{"compound": "TiRuCoGa", "space_group": "F-43m", "system": "external pressure of 8 GPa", "method": "HISS", "remark": "doubtful", "theoretical direct gap Eg,dir [eV]": 0.757}
{"compound": "ordered InP0.5As0.5", "space_group": "I-42d", "method": "LDA", "isotropic shear modulus μ (Hill approximation) [GPa]": 30.55, "Young's modulus E in the Hill approximation [GPa]": 79.16, "elastic constant C11 [GPa]": 91.29, "elastic constant C12 [GPa]": 51.14, "elastic constant C13 [GPa]": 51.28, "elastic constant C33 [GPa]": 90.90}
{"compound": "chalcopyrite zinc germanium arsenide", "system": "external pressure of 2 GPa", "measured": "ZnGeAs2 (I-42d) at ambient pressure: volume = 22.40 Å³/atom (diffraction)", "method": "HSE06", "volume per atom [Å3/atom]": 22.2}
{"compound": "BaLaF5", "space_group": "C2/c", "method": "HSE06", "theoretical band-gap energy [eV]": 9.25}
{"compound": "chalcopyrite magnesium germanium phosphide", "system": "ε_[001] = +2.4%, uniaxial", "method": "r2SCAN", "lowest optical phonon frequency at Γ (imaginary shown as negative) [cm-1]": 114.2, "average high-frequency dielectric constant": 8.435, "polarization-averaged long-wavelength refractive index": 2.904}
{"compound": "ScPdCoIn", "space_group": "F-43m", "method": "PET-OMat-S (machine-learned potential)", "lowest optical phonon frequency at Γ (imaginary shown as negative) [cm-1]": 130.5}
{"compound": "ordered Mg0.5Zn0.5S", "space_group": "R-3m", "method": "N12", "formation energy from the elements [eV per atom]": -0.74}
{"compound": "ThO2 (thoria)", "space_group": "Fm-3m", "system": "ε_[111] = -2.25%, uniaxial", "measured": "unstrained ThO2 (Fm-3m): thermal conductivity = 10 W/(m K), thermal conductivity = 14 W/(m K) (300 K); unstrained ThO2 (cubic, Fm-3m): thermal conductivity = 10 W/(m K) (ceramic, 293 K)", "method": "PBEsol", "lowest optical phonon frequency at Γ (imaginary shown as negative) [cm-1]": 281.9, "direction-averaged lattice contribution to the thermal conductivity at 300 K [W/(m K)]": 19.10, "basal-plane (⊥ c) lattice thermal conductivity at T = 300 K [W/(m K)]": 18.37, "κL along the c axis at 300 K [W/(m K)]": 20.56, "orientation-averaged phonon thermal conductivity at 300 K for isotopically pure material [W/(m K)]": 19.12}